Calculated properties

At the r²SCAN level, aluminum on the zinc site (Al_Zn) in AuZnGe (space group F4̄3m, #216) (1 in 8) shows a density of electronic states g(E) within roughly 0.4 eV on either side of the Fermi level of 0.263 states/eV per atom.
According to PBEsol, PdNiAu6 (space group I4/mmm) has a lowest Γ-point phonon frequency excluding acoustic modes (imaginary reported as negative) of 67.71 cm⁻¹.
According to HSE06, the (110) surface of Sc4Te4Se (space group C2/m) (3.8 Å film) (remark: doubtful: it includes the strain energy of another functional's geometry) has a surface energy γ of 0.59 J/m².
According to SOGGA, the (100) surface of Ir₂Co (space group C2/m, #12) (4.7 Å film) has a total magnetic moment per atom of 0.54 μB per atom.
At the r2SCAN+SOC level, the (110) surface of W₄Rh₅Zn (space group P4/mmm, #123) (7.8 Å film) (remark: doubtful: it includes the strain energy of another functional's geometry) shows a surface energy γ of 3.07 J/m².
According to PBEsol, tungsten on the zinc site (W_Zn) (site 2 of 2) in alpha-Zn₃V₂O₈ (1 in 6) has a theoretical largest energy gap near the Fermi level of 2.192 eV and a theoretical energy separation between the highest filled and lowest empty states of 0.000 eV. Experiment gives undoped Zn3V2O8 (Cmce) a band gap of 2.96 eV (powder, UV-vis absorption edge with integrating sphere).
At the HSE06 level, the (101̄0) surface of CaMgAl (space group P6̄2m, #189) (6.8 Å film) (remark: doubtful) shows a density of electronic states g(E) within roughly 0.2 eV on either side of the Fermi level of 0.632 states/eV per atom.
At the HISS level, Na substituting for Sr in cubic perovskite SrFeO3 (space group Pm-3m) (1 in 7) shows a M_tot per cell of 27 μ_B and a largest on-site spin moment of 3.659 μ_B.
According to r²SCAN, gallium on the zinc site (Ga_Zn) in ordered Cd₀.₇₅Zn₀.₂₅S₀.₇₅Te₀.₂₅ (space group P3m1, #156) (1 in 4) has an a of 4.214 Å, a length of lattice vector c of 13.73 Å, an average bond length at the dopant site (4 nearest neighbors) of 2.557 Å and a per-atom volume change ΔV/V0 of 1.081 %.
According to r2SCAN+rVV10, a neutral cobalt vacancy (V_Co) (next to 8 Co, 2 Ta and 2 Ti) in ordered TiTa₀.₅Nb₀.₅Co₆ (space group P4/mmm, #123) (32-atom cell) has a density of electronic states g(E) within roughly 0.4 eV on either side of the Fermi level of 0.700 states/eV per atom, a spin polarization near EF of -82.73 %, a M_tot per cell of 17.08 μ_B and a largest on-site spin moment of 1.457 μ_B.
At the r2SCAN+rVV10 level, neutral iodine on the tellurium site (I_Te) in CoTeI (space group Pmmn, #59) (24-atom cell) shows an average outward displacement of the defect's nearest neighbors of 0.025 Å and a displacement d_max of the most displaced host atom of 0.056 Å.
According to r²SCAN, a neutral platinum vacancy (V_Pt) (next to 12 Pt) in MoPt₇ (space group I4/mmm, #139) (40-atom cell, Pt-rich) has an E_f of 1.04 eV.